Simulation summary

Calculations on Rh₃Al (P4/mbm) (lattice parameters set to Pd₃Al values) with GGA-PBEsol yield a resistivity at 300 K of 23.2 μΩ cm.
Calculations on In₂Al₂N₃P (Cm) (+1.5% axial strain along [001] at fixed cross-section) with PET-OMat-S+D3(BJ) (machine-learned potential) yield a lowest optical phonon at the zone centre (negative if imaginary) of 85.17 cm⁻¹.
In the lab, NaInS2 (rhombohedral layered, R-3m) shows a highest zone-centre phonon of 293 cm⁻¹ (film, 300 K, Raman). With PET-MAD-S 1.6 (machine-learned potential), we obtain for NaInS2 (P-3m1) (remark: without LO-TO splitting) a highest zone-center phonon of 287 cm-1.
Calculations on AuMg2GaO4 (I-42m) with HSE yield a formation energy of -1.80 eV/atom.
Calculations on GeSbSe₃ (R3̄) (ε_[11̄00] = +0.5%, uniaxial) with HSE06+D3(BJ) yield a calculated smallest direct gap of 0.357 eV, an energy relative to the unstrained cell of 0.130 meV/atom and a uniaxial stress, positive in tension of 0.321 GPa.
Calculations on K₃NaSe₄O₁₀ (Pm) with r²SCAN (remark: doubtful) yield an electron effective mass of 2.89 m_e.
With rVV10, we obtain for SnZnSe2 (P63mc) an elastic constant C33 of 57.50 GPa, an elastic constant C44 of 8.91 GPa and a Poisson's ratio (Hill average) of 0.332.
With r²SCAN, we obtain for Cu₂InAlS₃Se (P1) an electron effective mass of 0.17 m_e.
In experiments on Cu2HgSiTe4 (I-42m), a = 6.095 Å (tetragonal) and the density is 6.551 g/cm³ (stannite, 300 K, X-ray). With r²SCAN, we obtain for stannite Cu₂HgSiTe₄ a lattice constant a of 6.152 Å, a lattice constant c of 11.84 Å, a density of 6.419 g/cm³, a mean distance to the nearest neighbour of 2.596 Å, a shortest distance from Hg to its first shell of neighbours of 2.850 Å and a longest distance from Hg to its first shell of neighbours of 2.850 Å.
With r²SCAN+rVV10, we obtain for GeNb₃C₃Sn (Pmm2) (+0.5% (001) biaxial strain) a volume of 16.8 Å³/atom.
With r²SCAN+D3(BJ)-ATM, we obtain for CsSrCO₃F (P6̄m2) (remark: without LO-TO splitting) a highest zone-center phonon of 1449 cm-1.
With HSE, we obtain for MnAg₂ (P4/nmm) (remark: not the ground state; doubtful) a lowest optical phonon at the zone centre (negative if imaginary) of 58.74 cm⁻¹.
When SnO2 (P42/mnm) is measured, the band gap is 3.5 eV (n-type electrode). Calculations on rutile SnO2 (P42/mnm) (-3% biaxial strain in the (110) plane, other dimensions held) with RS-DDH yield a calculated smallest direct gap of 4.198 eV.
Calculations on MnCdCl₂ (C2/m) with SOGGA yield a formation energy of -0.57 eV/atom.
With r²SCAN, we obtain for TaPtRhZn (I4̄m2) (remark: doubtful) a Drude plasma energy (mean over directions) of 2.684 eV, a Drude plasma energy (in the basal plane) of 2.179 eV, a resistivity times mean free path, ρλ (mean over directions) of 33.94 10⁻¹⁶ Ω m² and a resistivity times mean free path, ρλ (in the basal plane) of 48.25 10⁻¹⁶ Ω m².
Calculations on Sr₃Al₂As₄ (C2/c) with HSE yield a calculated smallest direct gap of 1.801 eV.
With HSE, we obtain for V₂InN (P6₃/mmc) (lattice parameters set to Ti₂InN values) a calculated band gap of 0.00 eV.
With GGA-PBEsol, we obtain for HfTaGe (Fmmm) a formation energy of -0.54 eV/atom.
With LDA, we obtain for RbCdLaF6 (P312) a calculated band gap of 4.85 eV.
With HSE, we obtain for Cd₃HgSTe₃ (Pm) (at 1.5 GPa) a calculated smallest direct gap of 0.977 eV.
With EV93, we obtain for ScInN₂ (C2/m) (remark: doubtful) a hole mass (harmonic mean over directions) of 0.630 m_e.
Calculations on Ge₃Si₁₁ (R3m) (ε_[11̄00] = +2.4%, uniaxial) with HSE yield a calculated band gap of 0.96 eV.
With SevenNet-l3i5 (machine-learned potential), we obtain for CaCd7O8 (P3m1) an elastic constant C44 of 20.22 GPa, a Poisson's ratio (Hill average) of 0.404, a longitudinal speed of sound in a polycrystal of 4.555 km/s, a transverse speed of sound in a polycrystal of 1.829 km/s and an elastic Debye temperature of 239.0 K.
Calculations on Hf2ZnIn (P4/mmm) with optB88-vdW yield a formation energy of -0.15 eV/atom.